Within MS2, NdPO4 (P21/c) is found to have a volume of 12.1 Å³ per atom. As measured, it has a volume of 12.14 Å³/atom (diffraction).

cubic ScN was studied in r²SCAN+D4, where its a equals 4.484 angstrom. In the lab, it shows a = 4.502 Å (rocksalt).

Within B3LYP, SbSBr (Pnma) (remark: it relaxed far from the starting structure) is found to have an a of 9.103 angstrom, a unit-cell edge length b of 4.067 angstrom and a unit cell dimension c of 12.185 angstrom. When it is measured, a = 8.178, b = 3.934, c = 9.7 Å (diffraction, on the paper's own axes).

Within BLYP, fcc Au is found to have a G (polycrystalline average) of 6.63 GPa, an aggregate Young's modulus of 19.5 GPa, a Poisson's ratio of a randomly oriented polycrystal of 0.469, a stiffness matrix element C11 of 110 GPa, a stiffness matrix element C12 of 99.6 GPa and a stiffness matrix element C13 of 99.6 GPa. In experiments on Au (Fm-3m), the shear modulus is 28.5 GPa (fcc), the Young's modulus is 78.5 GPa (fcc, hard-drawn metal), the Poisson's ratio is 0.42 (hard drawn), the C11 is 186 GPa (single crystal, 298 K, adiabatic) and the C12 is 157 GPa (single crystal, 298 K, adiabatic).